Computed values

Nb4W2SiGe3 [Amm2] by r2SCAN -> volume 15.9 Å³/atom
Zr2VTe6 [C2/m] by r2SCAN+D3(BJ) -> volume 29.1 Å³/atom
tetragonal scheelite BiVO4 by MACE-MPA-0+D3(BJ) (machine-learned potential) -> volume 12.9 Å³/atom; vs experiment: BiVO4 (Pbcn): volume = 13.51 Å³/atom (diffraction)
Zr5Pt [Cmmm] by EAM (force field) (remark: doubtful: it relaxed to a cell whose proportions differ from the given one's by over 8%) -> volume 22.1 Å³/atom
Ga2In8AsP3Sb6 [Pm] by PET-MAD-S 1.6 (machine-learned potential) -> volume 30.2 Å³/atom
Li4Si2Se3S3 [P1] by LDA -> volume 20.1 Å³/atom
Sc3CoAg2 [Cmmm] by PBEsol -> volume 17.7 Å³/atom
Ti3Rh2Cu2Al [Pmm2] by PET-OMAD-S (machine-learned potential) -> volume 14.2 Å³/atom
Sc2SnO2 [I4/mmm] by LDA -> volume 16.1 Å³/atom
Ta3VN4 [P-6m2] by PBEsol -> volume 10.1 Å³/atom
Ti3MoCo2SiGe2 [Pm] by r2SCAN+rVV10 -> volume 13.9 Å³/atom
Cd4HgS4Te [Imm2] by PET-OMat-S+D3(BJ) (machine-learned potential) -> volume 27.1 Å³/atom
WFe3Si2 [P4/mmm] by PBEsol -> volume 11.1 Å³/atom
HfSnS2Se2 [P2/m] by rev-vdW-DF2 -> volume 24.4 Å³/atom
HfZr2Ga2 [P4/mbm] by HSE06 -> volume 19.7 Å³/atom
YBi3O4Se2 [Amm2] by SevenNet-l3i5 (machine-learned potential) -> volume 18.9 Å³/atom